Calculated properties

Cd2HgS2Se in I-4m2 by PET-MAD-S 1.6 (machine-learned potential) -> incompressibility 54 GPa
tetragonal Au2 Y1 in I4/mmm by DFT-PBEsol -> incompressibility 115 GPa
rock-salt rubidium bromide, pressurized to 4.5 GPa by DFT-PBE -> incompressibility 32 GPa [measured: RbBr (NaCl structure, Fm-3m) at ambient pressure: bulk modulus 13 GPa (298 K, adiabatic)]
rock-salt cadmium sulphide in Fm-3m by DFT-PBEsol -> incompressibility 84 GPa [measured: CdS (P63mc): bulk modulus 60.7 GPa]
cubic Br3 H1 K4 in Pm-3m by DFT-PBE -> incompressibility 14 GPa
tetragonal ordered Mg0.5Zn0.5O in P4/mmm by DFT-PBEsol -> incompressibility 173 GPa
Nb in Im-3m by DFT-PBEsol -> incompressibility 185 GPa [measured: bulk modulus 175.7 GPa (isothermal, diamond anvil cell XRD)]
AlMo3 in P4/mmm by PET-MAD-S 1.6 (machine-learned potential) -> incompressibility 194 GPa
hexagonal C2 Hf1 Nb1 in P-6m2 by PET-OMAD-S (machine-learned potential) -> incompressibility 233 GPa
hexagonal beryllium (Be) in P63/mmc by DFT-PBEsol -> incompressibility 124 GPa [measured: bulk modulus 112 GPa (hcp, single crystal, ultrasonic)]
Sr2NCl in R-3m by DFT-PBEsol -> incompressibility 53 GPa
CsCl-type LiHg by DFT-PBEsol -> incompressibility 40 GPa
Mg3ZnO4 in I4/mmm, +3.6% biaxial strain in the (001) plane by DFT-PBEsol -> incompressibility 133 GPa
D019 trititanium aluminide by DFT-PBEsol -> incompressibility 122 GPa [measured: bulk modulus 113 GPa]
rhombohedral N2 Na1 Ta1 in R-3m by DFT-PBEsol -> incompressibility 144 GPa
Heusler LuNi2Sn in Fm-3m by DFT-PBEsol -> incompressibility 134 GPa